| Crystal | Symmetry | Case | Functional | Bulk modulus [GPa] | measured |
|---|---|---|---|---|---|
| rhombohedral Sn2Mo3O8 | No. 160 | - | r2SCAN+rVV10 | 52 | - |
| monoclinic chromium monogermanide (CrGe) | No. 12 | - | DFT (r2SCAN) | 78 | - |
| cubic Er4Mg3In | No. 229 | ISPIN = 1 | DFT (PBE) | 49 | - |
| hexagonal TbNiIn | No. 189 | - | DFT (PBE) | 86 | - |
| tetragonal CsTl2TaTe4 | No. 121 | - | r2SCAN+rVV10 | 18 | - |
| TlSe-type InGaTe2 | - | - | r2SCAN+rVV10 | 25 | - |
| tetragonal PbPtF4 | No. 140 | - | DFT (r2SCAN) | 76 | - |
| tetragonal TlPbXeF3 | No. 129 | - | r2SCAN+rVV10 | 15 | - |
| B2 VRu | - | - | DFT (r2SCAN) | 250 | - |
| hexagonal tantalum diboride (TaB2) | No. 194 | - | DFT (r2SCAN) | 295 | TaB2 (AlB2-type hexagonal, P6/mmm): bulk modulus = 336.3 GPa (powder, equation of state from high-pressure X-ray diffraction) |
| B2 LaMg | Pm-3m | - | DFT (r2SCAN) | 35 | - |
| tetragonal MgHfN2 | No. 141 | - | DFT (r2SCAN) | 206 | - |
| CsRbLiI3 | Cmcm | - | DFT (r2SCAN) | 12 | - |
| tetragonal TlSb4F13 | No. 82 | - | r2SCAN+rVV10 | 27 | - |
| B19 AuCd | No. 51 | - | DFT (r2SCAN) | 104 | - |
| Li2MgSn | F-43m | - | DFT (r2SCAN) | 39 | - |
| Y3C6S2 | P-3m1 | - | DFT (r2SCAN) | 128 | - |
| orthorhombic CdInCl3 | No. 62 | - | r2SCAN+rVV10 | 24 | - |
| B1 potassium fluoride | - | ISPIN = 1 | r2SCAN+rVV10 | 38 | KF (carobbiite, Fm-3m): bulk modulus = 29.3 GPa (isothermal, static compression) |
| hexagonal NdPt2B | No. 180 | - | DFT (PBE) | 145 | - |
| orthorhombic SrYAuTe3 | No. 63 | - | r2SCAN+rVV10 | 44 | - |
| orthorhombic GdPdZnGa3 | No. 63 | - | r2SCAN+rVV10 | 97 | - |
| C15 ScAl2 | No. 227 | - | DFT (r2SCAN) | 95 | - |
| tetragonal W4MoGaB2 | No. 140 | - | DFT (r2SCAN) | 298 | - |
| tetragonal Pt2AuCd3 | No. 123 | - | DFT (r2SCAN) | 137 | - |
| CsNaV2O6 | P-1 | - | DFT (r2SCAN) | 26 | - |
| LaPdAuSn2 | P4/nmm | - | DFT (r2SCAN) | 90 | - |
| rhombohedral Ti2SnGeO6 | No. 146 | - | r2SCAN+rVV10 | 48 | - |
| Sr2CuWO6 | I4/m | - | DFT (r2SCAN) | 141 | - |
| NaIn2GaF6 | Fm-3m | - | DFT (PBE) | 41 | - |
| LiWOs2 | Fm-3m | - | DFT (r2SCAN) | 277 | - |
| tetragonal Tl2AgAuCl4 | No. 132 | - | r2SCAN+rVV10 | 28 | - |